Simulation summary

zinc-blende beryllium monosulfide, at T = 600 K by r²SCAN → lattice thermal conductivity 62 W/(m K), isotopically pure lattice thermal conductivity 64 W/(m K), lattice thermal conductivity in 100 nm grains 34 W/(m K), lattice thermal diffusivity 24 mm²/s, isochoric heat capacity 2.63 MJ/(m³ K), heat capacity weighted anharmonic linewidth percent of frequency 0.89
Ba2HoRuO6 in Fm-3m, at 600 K by r²SCAN → lattice thermal conductivity 3.2 W/(m K), isotopically pure lattice thermal conductivity 3.2 W/(m K), lattice thermal conductivity in 100 nm grains 2.7 W/(m K), lattice thermal diffusivity 1.2 mm²/s, isochoric heat capacity 2.71 MJ/(m³ K), heat capacity weighted anharmonic linewidth percent of frequency 4.2
CaFeF4 in C2/c, at T = 300 K by r2SCAN+U → lattice thermal conductivity (a) 3.2 W/(m K), lattice thermal conductivity (b) 2.4 W/(m K), lattice thermal conductivity (c) 3.0 W/(m K)
Ti2VO4 in Fdd2, at 300 K by r2SCAN+U → lattice thermal conductivity 10 W/(m K), isotopically pure lattice thermal conductivity 10 W/(m K), lattice thermal conductivity in 100 nm grains 6.6 W/(m K), lattice thermal diffusivity 3.4 mm²/s, isochoric heat capacity 3.00 MJ/(m³ K), heat capacity weighted anharmonic linewidth percent of frequency 1.3
tavorite-type lithium cobalt fluorosulfate, at T = 600 K by r2SCAN+U → lattice thermal conductivity 1.8 W/(m K), isotopically pure lattice thermal conductivity 1.8 W/(m K), lattice thermal conductivity in 100 nm grains 1.7 W/(m K), lattice thermal diffusivity 0.56 mm²/s, isochoric heat capacity 3.28 MJ/(m³ K), heat capacity weighted anharmonic linewidth percent of frequency 7.1
Ga2SeS2 in Imm2, at 300 K by r²SCAN → lattice thermal conductivity (a) 18 W/(m K), lattice thermal conductivity (b) 8.1 W/(m K), lattice thermal conductivity (c) 6.2 W/(m K)
hexagonal lanthanum(III) phosphate, at T = 300 K by r²SCAN → lattice thermal conductivity 4.3 W/(m K), isotopically pure lattice thermal conductivity 4.3 W/(m K), lattice thermal conductivity in 100 nm grains 3.1 W/(m K), lattice thermal diffusivity 2.5 mm²/s, isochoric heat capacity 1.74 MJ/(m³ K), heat capacity weighted anharmonic linewidth percent of frequency 1.7 [measured: LaPO4 (P21/c): thermal conductivity = 3.61 W/(m K) (polycrystal, 298 K, from thermal diffusivity)]
TiGeMoO6 in P-31c, at T = 600 K by r2SCAN+U → lattice thermal conductivity (a) 4.5 W/(m K), lattice thermal conductivity (b) 4.5 W/(m K), lattice thermal conductivity (c) 4.8 W/(m K)
caesium uranate in I4/mmm, at T = 300 K by r²SCAN → lattice thermal conductivity (a) 5.1 W/(m K), lattice thermal conductivity (b) 5.1 W/(m K), lattice thermal conductivity (c) 1.3 W/(m K)
SrPdWO6 in P312, at 300 K by r²SCAN → lattice thermal conductivity 4.6 W/(m K), isotopically pure lattice thermal conductivity 4.6 W/(m K), lattice thermal conductivity in 100 nm grains 3.4 W/(m K), lattice thermal diffusivity 2.0 mm²/s, isochoric heat capacity 2.24 MJ/(m³ K), heat capacity weighted anharmonic linewidth percent of frequency 1.5
Li5GaO4 in Pbca, at 300 K by r²SCAN → lattice thermal conductivity 6.2 W/(m K), isotopically pure lattice thermal conductivity 6.2 W/(m K), lattice thermal conductivity in 100 nm grains 4.1 W/(m K), lattice thermal diffusivity 2.0 mm²/s, isochoric heat capacity 3.15 MJ/(m³ K), heat capacity weighted anharmonic linewidth percent of frequency 2.2
Na2Pr4O2Cl9 in P21/m, at T = 300 K by r²SCAN → lattice thermal conductivity 0.65 W/(m K), isotopically pure lattice thermal conductivity 0.65 W/(m K), lattice thermal conductivity in 100 nm grains 0.60 W/(m K), lattice thermal diffusivity 0.42 mm²/s, isochoric heat capacity 1.55 MJ/(m³ K), heat capacity weighted anharmonic linewidth percent of frequency 6.3